At the r²SCAN level, HfAg2 (P4/nmm) (at 5 GPa) shows an atomic volume of 18 Å^3/atom.
At the GGA-PBEsol level, Ag2Pd3Zn (P4/mmm) shows an atomic volume of 15 Å^3/atom.
According to GGA-PBEsol, Ti2CoIr2CuGa2 (P-4m2) has an atomic volume of 14 Å^3/atom.
According to PET-OMAD-S (machine-learned potential), MnP-type tungsten monophosphide (Pnma) has an atomic volume of 14 Å^3/atom. In the lab, it shows a volume of 14.39 Å³/atom (diffraction).
According to HSE, full-Heusler NbFe2Al (Fm-3m) (-2% biaxial strain in the (110) plane) has an atomic volume of 12 Å^3/atom.
According to PET-OMat-S (machine-learned potential), V8NiPd (Cmmm) has an atomic volume of 13 Å^3/atom.
According to MS0, W3Ru (Pm-3m) has an atomic volume of 15 Å^3/atom.
According to SevenNet-l3i5 (machine-learned potential), Pt3Zn2Sb (P-3m1) has an atomic volume of 17 Å^3/atom.
At the vdW-DF-C09 level, NbO2F (niobium dioxide fluoride) (Imma) shows an atomic volume of 15 Å^3/atom.
At the rVV10 level, La2Se2S (R-3m) shows an atomic volume of 32 Å^3/atom.
At the HSE level, Cs3Au2I (Immm) shows an atomic volume of 55 Å^3/atom.
At the rVV10 level, Ca2MnI6 (P-31m) shows an atomic volume of 38 Å^3/atom.
According to HISS, V4GePN2 (P-6m2) has an atomic volume of 11 Å^3/atom.
According to EAM (force field), Mg2ZrCu (P4/mmm) has an atomic volume of 19 Å^3/atom.
According to rMS-RPBEl, CaMgInZn3 (I4/mmm) has an atomic volume of 21 Å^3/atom.
At the PET-OMAD-S (machine-learned potential) level, BaMgAl (I4/mmm) (-1% uniaxial strain along [110]) shows an atomic volume of 31 Å^3/atom.
According to GGA-PBEsol, TaFeIr2 (I-4m2) (remark: not the ground state) has an atomic volume of 14 Å^3/atom.
At the optB88-vdW+U level, K2NaVO8 (I-42m) shows an atomic volume of 13 Å^3/atom.
At the HSE level, Cs2TaNbO6 (Imm2) shows an atomic volume of 19 Å^3/atom.
At the DFT-LDA level, titanite-type CaGe2O5 (C2/c) (-3% uniaxial strain along [010]) shows an atomic volume of 11 Å^3/atom. Measurements on unstrained CaGe2O5 (P1) find a volume of 11.28 Å³/atom (diffraction).
According to r2SCAN+rVV10, rock-salt CaTe (Fm-3m) (at 1.5 GPa) has an atomic volume of 31 Å^3/atom. When CaTe (Fm-3m) at ambient pressure is measured, the volume is 31.93 Å³/atom (diffraction).
At the GGA-PBEsol level, Y2Co3Al (R-3m) shows an atomic volume of 15 Å^3/atom.
At the r²SCAN level, Ca2RuPt3 (R-3m) shows an atomic volume of 18 Å^3/atom.
According to HSE, zinc-blende aluminium antimonide (at 1 GPa) has an atomic volume of 29 Å^3/atom. Experiment gives AlSb (F-43m) at ambient pressure a volume of 28.86 Å³/atom (diffraction).